Calculated properties

Crystal, Symmetry, Case, experimental value, Functional, Volume per atom [Å³ per atom]
La4Ag2O, I4/mmm, -, -, r2SCAN meta-GGA, 27.6
rock salt gallium(III) nitride, Fm-3m, -1% [001] uniaxial strain, unstrained GaN (P63mc): volume = 11.52 Å³/atom (diffraction), PET-MAD-S 1.6 (machine-learned potential), 9.4
ScLa2, C2/c, -, -, SevenNet-l3i5 (machine-learned potential), 32.8
ScZr3Sn2, P-4m2, -, -, r2SCAN meta-GGA, 23.1
Ta2Nb7, C2/m, -, -, r2SCAN+D3(BJ), 17.7
MgGaPd2, Fm-3m, -, -, rSCAN, 14.9
CdSiN2, I-42d, under 15 GPa, -, r2SCAN meta-GGA, 11.0
ordered AlP0.2As0.6Sb0.2, R3m, -, -, vdW-DF3-opt2, 23.9
Sn2GeSiO8, C2/m, -, -, r2SCAN+rVV10, 10.2
zirconium monoarsenide (ZrAs), R3m, -, ZrAs (P63/mmc): volume = 20.16 Å³/atom (diffraction), r2SCAN meta-GGA, 20.5
MgCuZnCdSe4, I-4, under 4 GPa, -, PET-OMAD-S (machine-learned potential), 22.5
Cs2TeCl2Br4, I4/mmm, -, -, PET-OMat-S (machine-learned potential), 39.1
FeRuGa6, Pmn21, -, -, r2SCAN+rVV10, 16.4
zinc blende magnesium telluride, -, -1.2% [110] uniaxial strain, unstrained MgTe (P63mc): volume = 32.42 Å³/atom (diffraction), r2SCAN meta-GGA, 33.6
RuCu2Al, F-43m, -, -, r2SCAN+rVV10, 12.4
magnesium cyanamide (MgCN2), R-3m, +3% [0001] uniaxial strain, -, r2SCAN meta-GGA, 11.0
YScZnIn, F-43m, -, -, SevenNet-l3i5 (machine-learned potential), 23.1
ordered Sn0.375Si0.125Ge0.5, Cm, under 1 GPa, -, PET-OMAD-S (machine-learned potential), 26.2
ordered Ga0.2Al0.8Sb0.6As0.4, R3m, -, -, r2SCAN meta-GGA, 26.8
KMgAs, P4/nmm, -, -, GGA-PBEsol, 26.4
BaAsF, Cmcm, (001) plane strained biaxially by -1%, -, PET-MAD-S 1.6 (machine-learned potential), 23.6
Nb2TaVC2, Cm, -, -, r2SCAN+SOC, 13.3
ordered GaP0.75As0.25, P-43m, -, -, r2SCAN meta-GGA, 20.8
gadolinium orthogallate (GdGaO3), C2/m, -, -, HISS, 12.7
SrGeSSe, P4/mmm, -, -, MS0, 26.0
ordered Sn0.3Si0.7, I-4m2, (001) plane strained biaxially by -1%, -, HSE06 hybrid DFT, 23.7
AgSn2, I4/mcm, -, -, PET-MAD-S 1.6 (machine-learned potential), 23.4
Sb4Al4NAs7, R3m, -, -, HSE06 hybrid DFT, 25.6
NbRuMo2, P4/mmm, -, -, HSE06 hybrid DFT, 15.4
BaSr2Zn3O6, C2, -, -, r2SCAN+SOC, 15.7
V3PtB4, Pmmm, -, -, r2SCAN+SOC, 9.4
TiRhCu, C2/c, -, -, HSE06 hybrid DFT, 13.8